{"compound": "stishovite (SiO₂)", "system": "selenium incorporated on the silicon sublattice, 1 in 8", "method": "HSE03", "calculated widest gap near the Fermi level [eV]": 3.973, "calculated gap between filled and empty levels [eV]": 3.973, "measured": "undoped SiO2 (P42/mnm): optical gap = 8.75 eV (single crystal, 290 K, optical absorption threshold)"}
{"compound": "(1 0 0) ScZr₂Co surface", "space_group": "Pnma", "system": "15.4 Å film", "method": "HSE06 hybrid DFT", "density of states within about 0.2 eV of the Fermi level [states/eV per atom]": 0.837}
{"compound": "MnFe2Ga", "space_group": "Immm", "system": "(010) surface, 4.0 Å film", "method": "DFT-LDA", "density of states within about 0.2 eV of the Fermi level [states/eV per atom]": 1.202, "spin polarisation near the Fermi level [%]": -27.66, "largest spin moment on one atom [μB]": 3.091}
{"compound": "FeCo₄", "system": "film, in (0001) orientation,, about 8 Å thick ({111} on the underlying cubic axes)", "method": "rev-vdW-DF2+SOC", "work function [eV]": 4.6}